Simulation summary

formula, symmetry, case, measured, theory, remark, result
Ti3Ta3C4N2, P4mm, -, -, PET-OMAD-S (machine-learned potential), -, formation energy -1.12 eV per atom
K3RbTl4S4, "P3m1, No. 156", -, -, r²SCAN, -, static dielectric constant 9.6
CaAg2GeS4, I222, -, -, GW (G0W0 from HSE06), -, calculated band gap 1.65 eV
MgZn2O3, "P3m1, No. 156", (0001) plane strained biaxially by +1.5%, -, PBEsol on HSE06 bands with spin–orbit coupling, -, "electron mobility at 300 K (mean over directions) 270.8 cm²/(V s); electron mobility at 300 K (in the strained plane, on average) 277.1 cm²/(V s); electron mobility at 300 K (normal to the strained plane) 258.1 cm²/(V s)"
SnSe, "Cmc21, No. 36", -, "SnSe (orthorhombic Pnma layered): band gap = 0.94 eV (powder, 300 K, diffuse reflectance)", rev-vdW-DF2, -, calculated band gap 0.49 eV
BeAl2SiP4, "I-42m, No. 121", -, -, GGA-PBEsol, -, lowest optical phonon at the zone centre (negative if imaginary) 153.6 cm⁻¹
Ag2CdSiSTe3, "Cm, No. 8", -, -, r²SCAN, -, hole mass (harmonic mean over directions) 0.535 m_e
K3ClBr2, P-3m1, at 0.5 GPa, -, r²SCAN, -, lattice constant a 4.555 Å; lattice constant c 11.16 Å; density 2.587 g/cm³; mean distance to the nearest neighbour 3.205 Å; shortest distance from Cl to its first shell of neighbours 3.152 Å; longest distance from Cl to its first shell of neighbours 3.152 Å
AlZn3, "R-3m, No. 166", (0001) plane strained biaxially by +3%, -, r²SCAN, doubtful, mean Fermi velocity 14.69 10⁵ m/s
Pt4Pd3Si, I4/mmm, -, -, r²SCAN, -, lowest optical phonon at the zone centre (negative if imaginary) 70.06 cm⁻¹
CuCo2Al3, P4/mmm, -, -, MS-B86bl, -, density of states within about 0.2 eV of the Fermi level 0.371 states/eV per atom
NaScS2, P-3m1, -, -, r²SCAN, -, electron effective mass 0.95 electron masses
Na3Sr3Zn3BiAs2, "Imm2, No. 44", -, -, GGA-PBEsol, -, bulk modulus 33 GPa
Fe4AsP, Imma, -, -, PBEsol+DMFT, not the ground state, largest lasting moment of a d shell in the paramagnet 1.963 μB; largest instantaneous moment of a d shell 2.433 μB; mass enhancement of the quasiparticles 3.279
Mg4Pb2Se5S, "C2/m, No. 12", -, -, HSE, -, formation energy -1.11 eV per atom
BaSrLa4Cd2O10, "I422, No. 97", in the unit cell of BaSrLa4Zn2O10, -, r²SCAN, -, lowest optical phonon at the zone centre (negative if imaginary) 24.72 cm⁻¹; mean electronic relative permittivity 4.568; long-wavelength refractive index (mean over directions) 2.137; birefringence (extraordinary less ordinary index) -0.026
Hf2NbAlC4, Pmmm, -, -, PBEsol+DMFT, -, calculated band gap 0.00 eV
ZnAlBO4, "I-4, No. 82", (001) plane strained biaxially by +1.6%, -, LDA, -, "energy relative to the unstrained cell 2.903 meV/atom; mean in-plane stress, positive in tension 2.971 GPa"
Cu2ZnCdV2O8, "C2/m, No. 12", (001) plane strained biaxially by +3%, -, PET-OMat-S (machine-learned potential), -, "energy relative to the unstrained cell 10.68 meV/atom; mean in-plane stress, positive in tension 4.515 GPa"
η-AuSn4, "Ccce, No. 68", "+3% strain along [100], no Poisson relaxation", -, r²SCAN, -, mean distance to the nearest neighbour 2.917 Å; shortest distance from Au to its first shell of neighbours 2.917 Å; longest distance from Au to its first shell of neighbours 2.920 Å
NaClF2, "P63/mmc, No. 194", -, -, GAM, -, calculated band gap 2.48 eV
MoCu2Al, "P4mm, No. 99", -, -, GGA-PBEsol, -, lowest optical phonon at the zone centre (negative if imaginary) 137.6 cm⁻¹; resistivity from phonons at 300 K (in the basal plane) 13.07 μΩ cm; resistivity from phonons at 300 K (along c) 19.31 μΩ cm; electron-phonon coupling constant λ 0.382; electrons' mean free path at 300 K 9.165 nm
CoPdGe4, "R-3m, No. 166", (0001) plane strained biaxially by -3%, -, r²SCAN+rVV10, -, calculated band gap 0.00 eV
SrCO3, "R3m, No. 160", -, "SrCO3 (Pnma): longitudinal speed of sound = 5.3 km/s (isotropic average from Brillouin elastic constants), transverse speed of sound = 2.8 km/s (isotropic average from Brillouin elastic constants)", MACE-MPA-0 (machine-learned potential), -, elastic constant C44 18.02 GPa; Poisson's ratio (Hill average) 0.286; longitudinal speed of sound in a polycrystal 4.923 km/s; transverse speed of sound in a polycrystal 2.694 km/s; elastic Debye temperature 374.0 K
BeZnSi2Sb3P, "P1, No. 1", -, -, GGA-PBEsol, -, volume 23.3 Å³ per atom
TiAl2Si, "Cmcm, No. 63", -, -, GGA-PBEsol, -, formation energy -0.32 eV per atom
SrTiP2O8, "P-3, No. 147", -, -, HISS+SOC, doubtful, hole mass (harmonic mean over directions) 1.856 m_e
La4Ti4SiGeO18, "Cm, No. 8", -, -, BEEF-vdW, -, volume 13.1 Å³ per atom
TaCu2Al3, "P4/mmm, No. 123", -, -, GGA-PBEsol, -, "elastic constant C33 169.2 GPa; elastic constant C44 90.46 GPa; Drude plasma energy (mean over directions) 5.132 eV; Drude plasma energy (in the basal plane) 5.246 eV; Drude plasma energy (along c) 4.896 eV; resistivity times mean free path, ρλ (mean over directions) 12.11 10⁻¹⁶ Ω m²"
In4NPSbAs, "I-4, No. 82", -, -, HSE, doubtful: the gap is so narrow that the bands may be inverted, hole mass (harmonic mean over directions) 0.063 m_e
Gd2MnCo2, "Immm, No. 71", -, -, MS-B86bl, -, calculated band gap 0.00 eV
InGaBSb3, "Cc, No. 9", -, -, PET-MAD-S 1.6 (machine-learned potential), -, shear modulus (Hill average) 36.74 GPa; Young's modulus (Hill average) 90.96 GPa; Poisson's ratio (Hill average) 0.238; Vickers hardness (empirical estimate) 5.548 GPa; longitudinal speed of sound in a polycrystal 4.252 km/s; transverse speed of sound in a polycrystal 2.494 km/s